Crystal; Symmetry; Functional; Computed electronic band gap [eV]; observed
Au2SnO3; #19; evGW0; 1.47; -
SrLaPd; #63; r²SCAN+rVV10; 0.00; -
BaNbO2N; P4/mmm; r²SCAN+rVV10; 0.21; BaNbO2N (alloy, Pm-3m): band gap = 1.79 eV (diffuse reflectance)
PdAu6Zn2; P42/mnm; DFT-r2SCAN; 0.00; -